Computed values

Crystal, Space group, Case, Theory, Calculated band gap [eV], lab value
Ba3Sc2Cu2O5S2, I4/mmm, -, HSE06, 2.99, "band gap = 3.27 eV (powder, diffuse reflectance)"
tetragonal cadmium tin phosphide, P-4m2, -, mTASK, 0.97, CdSnP2 (I-42d): band gap = 1.17 eV
Cu2MnSiS3Se, Cm, at 5 GPa, optPBE-vdW, 0.33, -
trigonal TiPt2S3Se3, P3m1, -, HSEsol, 0.71, -
monoclinic Cu4ZnCdSn2S8, C2, +1% biaxial strain in the (001) plane, HSEsol, 1.24, -
tetragonal LiAgAlInS4, I-4, +2.25% shear strain between [001] and [100], evGW0@r2SCAN, 3.41, -
tetragonal BiSF, P4/nmm, -, MS2, 1.85, -
FeB-type TiSi, Pnma, +3.6% shear strain between [001] and [100], LDA, 0.00, "unstrained TiSi (Pnma): band gap = 0 eV (metallic, no gap)"